According to r2SCANh, cubic RbUO3 [Pm-3m] has a maximum site-projected spin moment of 0.891 μ_B. When it is measured, the ordered moment is 0.2 μB (for U, roughly, at a low temperature, by neutron diffraction, on a powder).
At the DFT-r2SCAN level, monoclinic Ni2VPO7 [Cm] (moments aligned ↑↑↓) shows a maximum site-projected spin moment of 1.620 μ_B and a total energy relative to the ferromagnetically initialised calculation of -0.285 meV per Ni atom.
At the optB86b-vdW level, Zr2FeAl3 [P63/mmc] (remark: not the ground state; doubtful) shows a maximum site-projected spin moment of 0.457 μ_B.
At the DFT-r2SCAN level, NiNb2O6 [P42/mnm] shows a maximum site-projected spin moment of 1.659 μ_B and a total-energy difference E − E(ordered Cmmm) of -35.67 meV/atom.